Computed values

| Crystal | Space group | System | Theory | Remark | Result | measured |
|---|---|---|---|---|---|---|
| wurtzite CuCl | P63mc | -2% uniaxial strain along [11-20] | DFT-PBE | - | c lattice constant 6.355 Å; ρ 4.136 g/cc; avg. NN distance rNN 2.324 Å; minimum distance from Cu to its nearest neighbors 2.324 Å; distance from copper to the furthest atom in its first coordination sphere 2.359 Å; average strain perpendicular to the loading direction 0.750 % | unstrained CuCl (wurtzite, P63mc): a = 3.91, c = 6.42 Å (298 K); unstrained CuCl (γ, zincblende, F-43m): density 4.14 g/cm³ |
| VSnS4 | P2/m, monoclinic | - | PBE+D3(BJ) | - | electronic DOS in a window of about ±0.2 eV centered on the Fermi energy 0.444 states/eV per atom; spin polarization around the Fermi energy 57.96 %; maximum site-projected spin moment 0.717 Bohr magnetons | - |
| ordered NbAs0.5P0.5 | Imm2, orthorhombic | biaxial ε∥ = +1%, (001) plane | DFT-PBE | - | lowest zone-center optical phonon frequency (negative if imaginary) 152.3 cm-1 | - |
| HfNb3Si4 | Pmm2, orthorhombic | - | DFT-PBE | - | electronic DOS in a window of about ±0.2 eV centered on the Fermi energy 0.483 states/eV per atom | - |
| TlInAsBr | Fmmm, orthorhombic | keeping the TlInAsI lattice | DFT (LDA) | - | computed energy band gap 0.00 eV | - |
| ordered Hf0.5Ti0.5O2 | Cm, monoclinic | - | rSCAN | doubtful: it includes the strain energy of another functional's geometry | E_f -3.58 eV per atom | HfTiO4 (orthorhombic alpha-PbO2 type, disordered, Pbcn): formation enthalpy -2034 kJ/mol (powder, 298 K, oxide-melt solution calorimetry with tabulated oxide enthalpies) |
| ordered Sn0.5Ge0.5 | P2/c, monoclinic | - | DFT-r2SCAN | - | volume 23.2 A^3/atom | - |
| Ti2N2O | Cmc2_1, orthorhombic | -3% uniaxial strain parallel to [001] | SCAN | - | computed energy band gap 2.40 eV | - |
| HfMoPt8 | P-1, triclinic | +1.2% uniaxial strain parallel to [001] | DFT-PBEsol | - | unit cell dimension a 4.818 Å; b-axis lattice constant 4.827 Å; c lattice constant 7.451 Å; ρ 19.78 g/cc; avg. NN distance rNN 2.742 Å; minimum distance from Mo to its nearest neighbors 2.751 Å | - |
| ordered WSe1.5S0.5 | Pm, monoclinic | - | GFN1-xTB (tight binding) | - | ΔE relative to the Cm configuration 2.452 meV per atom | - |
| TaSeTe | P-6m2 | - | rev-vdW-DF2 | - | E_f -0.53 eV per atom | - |
| KNi2In9 | P6/mmm, hexagonal | - | DFT-PBE | - | unit cell dimension a 8.874 Å; c lattice constant 4.376 Å | a = 8.791, c = 4.238 Å (293 K, diffraction) |
| Li2MgSb2O7 | I4/mmm, tetragonal | at a pressure of 6 GPa | PET-OMAD-S+D3(BJ) (machine-learned potential) | - | volume 10.5 A^3/atom | - |
| RhCu | P-6m2, hexagonal | biaxial ε∥ = -2%, (0001) plane | SCAN | doubtful: the run may have ended in a false, metastable or unconverged electronic or spin state | total magnetic moment per atom 0.00 Bohr magnetons per atom | - |
| NiAs-type FeTe | - | under uniaxial strain of +1% in the [0001] direction, other dimensions fixed | DFT-r2SCAN | - | electronic DOS in a window of about ±0.2 eV centered on the Fermi energy 0.844 states/eV per atom; ⟨vF⟩ 3.439 10⁵ m/s; spin polarization around the Fermi energy -38.78 %; maximum site-projected spin moment 2.263 Bohr magnetons | unstrained FeTe (P4/nmm): ordered moment 2 μB (for Fe) |
| SrCaZr2O6 | Imm2, orthorhombic | - | SevenNet-l3i5 (machine-learned potential) | - | bulk modulus B0 150 GPa | - |